Simulation summary

LaScIn6 (space group P4/mmm), +3.6% biaxial strain in the (001) plane; DFT (PBEsol); V/N: 25.2 Å3/atom
hexagonal Ge₃Sn (space group P6₃mc); GFN1-xTB (tight binding); V/N: 26.2 Å3/atom
wurtzite ZnTe (space group P63mc); PBE+D3(BJ); V/N: 28.5 Å3/atom [expt.: volume = 27.59 Å³/atom (diffraction)]
monoclinic Hf₃TiO₈ (space group P2/m), -0.5% (100) biaxial strain; DFT (PBE); V/N: 12.2 Å3/atom
Hf2ZrWC4 (space group C2/m), -1% biaxial strain in the (100) plane; DFT (PBE); V/N: 11.8 Å3/atom
cubic SnAsF (space group F-43m), pressure: 1.5 GPa; DFT (PBE); V/N: 19.7 Å3/atom
orthorhombic GaAlNAs (space group Pmm2); DFT (PBE); V/N: 16.6 Å3/atom
orthorhombic GaAlNP (space group Pmm2); SCAN; V/N: 15.1 Å3/atom
zinc-blende BP; PBE+D3(BJ); V/N: 11.7 Å3/atom [expt.: volume = 11.77 Å³/atom (diffraction)]
trigonal InGaN₂ (space group P3m1), -1.2% uniaxial deformation along [0001]; PET-OMAD-S+D3(BJ) (machine-learned potential); V/N: 13.1 Å3/atom
TaNbO5 (space group Immm), at 4.5 GPa; AM05; V/N: 13.5 Å3/atom
monoclinic CdZnCl₄ (space group C2/m), +1.2% (100) biaxial strain; PET-MAD-S 1.6+D3(BJ) (machine-learned potential); V/N: 23.2 Å3/atom
tetragonal Zr₂Ni (space group I4/mcm); PET-OMat-S (machine-learned potential); V/N: 18.5 Å3/atom [expt.: volume = 18.32 Å³/atom (diffraction)]
CoCu2Al (space group R-3m); DFT (PBEsol); V/N: 12.0 Å3/atom
orthorhombic In₂GaAlSbAs₃ (space group Pmm2), -1% uniaxial deformation along [010]; DFT (PBEsol); V/N: 26.6 Å3/atom
tetragonal Ga₅P₂As₂Sb (space group I-4m2); GFN1-xTB (tight binding); V/N: 24.3 Å3/atom